First-principles data

[HSE] tetragonal AuCu₂PSe₄ (space group #121), on the lattice of AgCu2PSe4: computed minimum direct band gap = 0.810 eV
[GGA-PBEsol] orthorhombic SrCaMgAs₂ (space group #36) (remark: doubtful): direction-averaged optical dielectric constant = 9.257, n_avg (long-wavelength limit, mean over directions) = 3.042
[LDA] β-cristobalite SiO₂ (space group #122), +1.6% biaxial strain in the (001) plane: mean atomic volume = 15 Å3/atom; vs observed: unstrained SiO2 (P3221): volume = 12.55 Å³/atom (diffraction)
[MACE-MPA-0 (machine-learned potential)] monoclinic ordered AlP₀.₈Sb₀.₂ (space group #8): lowest zone-center optical phonon frequency (negative if imaginary) = 79.68 cm⁻¹
[r²SCAN] tetragonal Ba₂MnZn₂As₂O₂ (space group #139), +1% biaxial strain in the (001) plane, other dimensions held: lowest zone-center optical phonon frequency (negative if imaginary) = 57.99 cm⁻¹
[OFR2] rhombohedral La₂Rh₃Al (space group #166): near-Fermi-level density of states (DOS, window half-width ≈ 0.2 eV) = 0.396 states/eV per atom
[GGA-PBEsol] tetragonal VNi₂Ga (space group #123) (remark: without LO-TO splitting): maximum zone-center phonon frequency (no LO-TO splitting) = 283 cm⁻¹
[GGA-PBEsol] monoclinic ordered Sn₀.₂₅Si₀.₅Ge₀.₂₅ (space group #8): mixing energy relative to Si₃Ge and Sn₃Ge in the C2/m structure = 60.18 meV/atom
[SevenNet-l3i5 (machine-learned potential)] monoclinic BaAgAuF₆ (space group #5), +4.5% shear strain between [001] and [010] (remark: without LO-TO splitting): maximum zone-center phonon frequency (no LO-TO splitting) = 533 cm⁻¹
[GGA-PBEsol] orthorhombic InGa₂SbAs₂ (space group #44): formation energy from the elements = -0.2 eV per atom
[GGA-PBEsol] tetragonal V₂FePd₅ (space group #139), on the lattice of Co2FePd5: lowest zone-center optical phonon frequency (negative if imaginary) = 114.7 cm⁻¹
[r²SCAN] trigonal Al₃P₂As (space group #156), at 3 GPa: a = 3.875 angstrom, length of lattice vector c = 9.491 angstrom, crystallographic density Dx = 2.931 g cm⁻³, mean NN distance = 2.357 angstrom, minimum distance from As to its nearest neighbors = 2.397 angstrom, longest As bond length in the first coordination shell = 2.424 angstrom
[HSE] orthorhombic WNi₂ (space group #71): mean atomic volume = 12 Å3/atom
[PET-OMat-S (machine-learned potential)] tetragonal Ag₂ScGe (space group #123): formation energy from the elements = -0.3 eV per atom
[HSE12s+SOC] hexagonal TaCoGe (space group #186): computed electronic band gap = 0.0 eV
[r2SCAN-L] monoclinic ordered AgSe₀.₇₅S₀.₂₅ (space group #6): near-Fermi-level density of states (DOS, window half-width ≈ 0.4 eV) = 0.411 states/eV per atom